Simulation summary

According to r²SCAN, WCoP(001) (#62) (6.7 Å thick film) (remark: doubtful: the average over energy may be far from the value at the Fermi level itself, and can even change the other way) has a density of states within about 0.2 eV of the Fermi level of 0.596 states/eV per atom.
At the LDA level, indium monotelluride-II(001) (9.4 Å thick film) shows a density of states within about 0.2 eV of the Fermi level of 0.440 states/eV per atom.
At the PBE+D3(BJ) level, sodium thallide(110) (#221) (16.3 Å thick film) shows a density of states within about 0.2 eV of the Fermi level of 0.537 states/eV per atom.
According to PBE, rutile chromium dioxide(100) (#136) (6.6 Å thick film) has a density of states within about 0.2 eV of the Fermi level of 0.398 states/eV per atom, a spin polarisation near the Fermi level of 99.99 % and a largest spin moment on one atom of 2.311 μB.
At the rev-vdW-DF2 level, a slab model of the (110) surface of AlIr (thickness ≈ 11 Å, Ga substituted for the outermost Al) shows a density of states within about 0.2 eV of the Fermi level of 0.323 states/eV per atom.
At the BLYP level, NiCuSeTe(11-20) (#160) (5.5 Å thick film) shows a density of states within about 0.2 eV of the Fermi level of 0.583 states/eV per atom.
At the r²SCAN level, B20 AlPt(001) (#198) (4.9 Å thick film) shows a density of states within about 0.2 eV of the Fermi level of 0.500 states/eV per atom.
At the PBEsol level, IrWO₄(100) (#65) (9.8 Å thick film) shows a density of states within about 0.2 eV of the Fermi level of 0.600 states/eV per atom.
At the PBE level, MnP-type rhodium germanide(100) (11.4 Å thick film) shows a density of states within about 0.2 eV of the Fermi level of 0.572 states/eV per atom.
At the PBE level, CdCu₂La₂(100) (#65) (8.7 Å thick film) shows a density of states within about 0.2 eV of the Fermi level of 1.039 states/eV per atom.
At the LDA level, ZnCuSe₂(11-20) (#160) (7.8 Å thick film) shows a density of states within about 0.2 eV of the Fermi level of 0.557 states/eV per atom.
According to r²SCAN, GeCSi₆ (#8) has a density of states within about 0.2 eV of the Fermi level of 0.028 states/eV per atom.
According to PBE, CoTiSi (#189) has a density of states within about 0.2 eV of the Fermi level of 0.750 states/eV per atom.
According to r²SCAN, Hf₃Ge₂(100) (#127) (3.6 Å thick film) has a density of states within about 0.2 eV of the Fermi level of 1.272 states/eV per atom.
At the r²SCAN level, the (110) surface of W3Mo4 (C2/m) (8.6 Å film) shows a density of states within about 0.2 eV of the Fermi level of 0.797 states/eV per atom.
According to optB88-vdW, MoWSi₄(100) (#12) (3.9 Å thick film) has a density of states within about 0.2 eV of the Fermi level of 1.125 states/eV per atom.
According to PBEsol, a slab model of the (11-20) surface of calcium disilicide (thickness ≈ 8 Å, Sr substituted for the outermost Ca) has a density of states within about 0.2 eV of the Fermi level of 0.349 states/eV per atom.
According to PBEsol, CoSc₃C₄(100) (#71) (8.5 Å thick film) has a density of states within about 0.2 eV of the Fermi level of 0.592 states/eV per atom.
At the WC level, a (001) film of NiO (about 8 Å thick, with Cd for the outermost Ni) shows a density of states within about 0.2 eV of the Fermi level of 0.470 states/eV per atom.
According to r²SCAN+D3(BJ), In₂Mg(010) (#12) (4.3 Å thick film) has a density of states within about 0.2 eV of the Fermi level of 0.676 states/eV per atom.
At the PBE level, the (100) surface of MnP-type MoAs (Pnma) (6.1 Å film) shows a density of states within about 0.2 eV of the Fermi level of 0.814 states/eV per atom.
According to PBE, a slab model of the (100) surface of iridium dioxide (thickness ≈ 11 Å, S substituted for the outermost O) has a density of states within about 0.2 eV of the Fermi level of 0.624 states/eV per atom.
According to PBE, the (010) surface of Pt2S2SeTe (Cm) (5.6 Å film) (remark: doubtful) has a density of states within about 0.2 eV of the Fermi level of 0.428 states/eV per atom.
According to MS2, the (0001) surface of hcp Ru (P63/mmc) (4.2 Å film) has a density of states within about 0.2 eV of the Fermi level of 1.322 states/eV per atom.
At the LDA level, the (100) surface of HfWO4 (Cmmm) (10.1 Å film) shows a density of states within about 0.2 eV of the Fermi level of 0.439 states/eV per atom.
At the PBE level, AlCu₂Ni(110) (#216) (10.1 Å thick film) shows a density of states within about 0.2 eV of the Fermi level of 0.470 states/eV per atom.
According to r²SCAN, Mo₂W₂Nb(010) (#8) (6.8 Å thick film) has a density of states within about 0.2 eV of the Fermi level of 0.937 states/eV per atom.
According to r²SCAN, δ′-niobium mononitride(10-10) (7.7 Å thick film) has a density of states within about 0.2 eV of the Fermi level of 0.395 states/eV per atom.
According to PBEsol, Ru2FeSn (Fm-3m) has a density of states within about 0.2 eV of the Fermi level of 0.604 states/eV per atom, a mean Fermi velocity of 3.540 10⁵ m/s, a spin polarisation near the Fermi level of 57.24 % and a largest spin moment on one atom of 3.032 μB. Experimentally, Ru2FeSn (Fm-3m) has an ordered moment of 3.16 μB (for Fe, at 15 K, by neutron diffraction, on a powder).
At the rev-vdW-DF2 level, a sheet of HfPtSe3Te (Pm) (1 layer) shows a density of states within about 0.2 eV of the Fermi level of 0.304 states/eV per atom.
At the PBE level, TaTiC₂ (#166) shows a density of states within about 0.2 eV of the Fermi level of 0.287 states/eV per atom.
According to vdW-DF-C09, a 2D sheet of TaSSe (#186) (number of layers: 2) has a density of states within about 0.2 eV of the Fermi level of 0.810 states/eV per atom.